Cs2PtCl4 (cesium platinum chloride) (P4/mmm) by r2SCAN+rVV10 -> Cs-projected mean phonon frequency 58 1/cm, Pt-projected mean phonon frequency 109 1/cm, Cl-projected mean phonon frequency 183 1/cm
Bi4Mn3ScO12 (C2) by r2SCAN+U -> P_sp 0.0 μC cm⁻², ferroelectric switching barrier (upper bound) 47.3 meV per atom
NdSBr (P21/c) by r2SCAN+rVV10 -> mean atomic volume 28.0 Å³ per atom [experiment: volume = 27.81 Å³/atom (diffraction)]
Bi4Ir6O19 (I23) by r²SCAN (remark: may be too low, without LO-TO splitting) -> maximum phonon frequency 752 1/cm
FeSi-type OsSi, hole carriers by r2SCAN + spin-orbit coupling (remark: The undoped crystal's own electrons and holes change the coefficient by 10 μV/K or more up to 10¹⁸ per cm³ at 300 K, up to 10²⁰ at 600 K and up to 10²⁰ at 900 K, and the second set's often at heavier doping and lower temperature too. Those values hang on the gap, and on giving electrons and holes the same relaxation time. HSE06 gives these bands a gap of 0.77 eV) -> thermoelectric power (TEP) at 300 K with doping of 1e+18 per cubic centimetre 460 μV K⁻¹, thermoelectric power (TEP) at 300 K with doping of 1e+19 per cubic centimetre 383 μV K⁻¹, thermoelectric power (TEP) at 300 K with doping of 1e+20 per cubic centimetre 196 μV K⁻¹, thermoelectric power (TEP) at 300 K with doping of 1e+21 per cubic centimetre 58 μV K⁻¹
AcSI (R-3m), at 600 K by r2SCAN+rVV10 -> frequency at 50% cumulative lattice thermal conductivity for 100 nm grains 39 1/cm, frequency at 90% cumulative lattice thermal conductivity for 100 nm grains 90 1/cm
bixbyite Lu2O3, inner-shell 4d electrons of Lu atoms, reference: lutetium, in space group 194 by r²SCAN -> XPS binding energy shift -1.48 eV, core-level shift excluding final-state screening -3.51 eV, screening contribution to ΔE_B 2.04 eV
HfTi3O8 (hafnium titanium oxide) (P-1), T = 300 K by r²SCAN -> frequency at which the normalised accumulated lattice thermal conductivity reaches 50% 79 1/cm, frequency at which the normalised accumulated lattice thermal conductivity reaches 90% 342 1/cm
Li2CaTa2O7 (Cmcm), holes by HSE06 + spin-orbit coupling -> thermoelectric power (TEP) at 600 K with doping of 1e+18 per cubic centimetre 834 μV K⁻¹, thermoelectric power (TEP) at 600 K with doping of 1e+19 per cubic centimetre 636 μV K⁻¹, thermoelectric power (TEP) at 600 K with doping of 1e+20 per cubic centimetre 438 μV K⁻¹, thermoelectric power (TEP) at 600 K with doping of 1e+21 per cubic centimetre 246 μV K⁻¹
In4Te3 (indium telluride) (Pnnm) by HSE06 + spin-orbit coupling -> intrinsic σ/τ along c at 300 K 0.00018 ×10¹⁸ per Ω m s, intrinsic σ/τ along c at 600 K 0.031 ×10¹⁸ per Ω m s, intrinsic σ/τ along c at 900 K 0.25 ×10¹⁸ per Ω m s
PdP3O9 (P-1) by r2SCAN and HSE06 -> electronic dielectric constant 2.91, ionic dielectric constant ε_ion 2.36, n 1.71, Δn 0.161, normal-incidence reflectance below the band gap 0.068, optical polarizability 16.9 Å³ per formula unit
NiIrF6 (nickel iridium fluoride) (R-3) by r2SCAN+U -> computed direct gap E_g^dir 0.57 eV
Ba(OH)I (Pnma), mobile electrons by HSE06 + spin-orbit coupling -> thermoelectric power (TEP) at 300 K with doping of 1e+18 per cubic centimetre -372 μV K⁻¹, thermoelectric power (TEP) at 300 K with doping of 1e+19 per cubic centimetre -194 μV K⁻¹, thermoelectric power (TEP) at 300 K with doping of 1e+20 per cubic centimetre -99 μV K⁻¹, thermoelectric power (TEP) at 300 K with doping of 1e+21 per cubic centimetre -27 μV K⁻¹
D022 TaAl3 by r²SCAN (remark: without LO-TO splitting) -> maximum zone-center phonon frequency (no LO-TO splitting) 369 1/cm
Ba2PdTiO6 (Fm-3m) by r2SCAN + spin-orbit coupling (remark: The undoped crystal's own electrons and holes change the coefficient by 10 μV/K or more up to 10¹⁹ per cm³ at 600 K and up to 10²⁰ at 900 K, and the second set's often at heavier doping and lower temperature too. Those values, of which some even have their sign reversed, hang on the gap, and on giving electrons and holes the same relaxation time. r2SCAN usually makes a gap too narrow. HSE06 gives these bands a gap of 2.05 eV) -> 600 K conductivity-to-relaxation-time ratio (undoped) 0.019 ×10¹⁸ per Ω m s, 900 K conductivity-to-relaxation-time ratio (undoped) 0.43 ×10¹⁸ per Ω m s
CaAl2O4 (P21/m), at 300 K by r²SCAN -> median mean free path of heat-carrying phonons 41 nm, median v_g (heat carriers) 4.9 km/s, median relaxation time of heat-carrying phonons 7.7 ps
La3BeCrS7 (lanthanum beryllium chromium sulfide) (P63), T = 300 K by r²SCAN -> lattice thermal conductivity κ_L of an individual 100 nm crystallite along the a axis 1.2 W/(m K), b-axis κ_ph within one 100 nm crystallite 1.2 W/(m K), lattice contribution to the thermal conductivity along c within one grain of size 100 nm 2.5 W/(m K)
MnIn2TeO8 (Cmmm) by r2SCAN+U (remark: without LO-TO splitting) -> maximum zone-center phonon frequency (no LO-TO splitting) 770 1/cm
triclinic Ag2Mo2O7 by r²SCAN -> energy above the convex hull 0.0 meV per atom, atomization energy per atom 4.95 eV/atom, density ρ 5.90 g/cc
Mg2TaN3 (magnesium tantalum nitride) (Cmc21), hole carriers by HSE06 + spin-orbit coupling -> peak τ-scaled power factor σS²/τ at 300 K 23 ×10¹⁰ W/(m K² s), peak τ-scaled power factor σS²/τ at 600 K 45 ×10¹⁰ W/(m K² s), peak τ-scaled power factor σS²/τ at 900 K 55 ×10¹⁰ W/(m K² s)
stannite Cu2MgSnS4 by r²SCAN -> constant-volume specific heat capacity at 298 K 0.454 J/(g K)
intermetallic Co7Ir (Fm-3m) by r²SCAN -> rms vibrational amplitude of cobalt along a single axis at T = 0 K 0.039 angstrom, rms vibrational amplitude of iridium along a single axis at T = 0 K 0.026 angstrom
Ca3MgO4 (calcium magnesium oxide) (Pmmm), mobile electrons by r2SCAN + spin-orbit coupling -> thermoelectric power (TEP) at 900 K with doping of 1e+18 per cubic centimetre -652 μV K⁻¹, thermoelectric power (TEP) at 900 K with doping of 1e+19 per cubic centimetre -455 μV K⁻¹, thermoelectric power (TEP) at 900 K with doping of 1e+20 per cubic centimetre -266 μV K⁻¹, thermoelectric power (TEP) at 900 K with doping of 1e+21 per cubic centimetre -117 μV K⁻¹
KGd2CuSe4 (Cmcm) by r2SCAN+rVV10 -> average self-force constant of K 35 N/m, average self-force constant of Gd 119 N/m, average self-force constant of Cu 59 N/m, average self-force constant of Se 102 N/m